Computed values

| Formula | Symmetry | Case | experimental value | Method | Calculated E_g [eV] |
|---|---|---|---|---|---|
| Zn₂InSb₂ | P3̄m1 | (112̄0) surface plane, 6.5 Å thick film | - | HSE06 | 0.00 |
| Pt₅Cu₂Ga | Pbam | (100) surface plane, 10.7 Å thick film | - | HSE06 | 0.00 |
| Zn₂NBr | Pna2₁ | (100) surface plane, 15.5 Å thick film | bulk Zn2NBr (Pna21): band gap = 3.28 eV | SOGGA | 1.50 |
| SbGaO₂Se | P4mm | - | - | r2SCAN | 1.06 |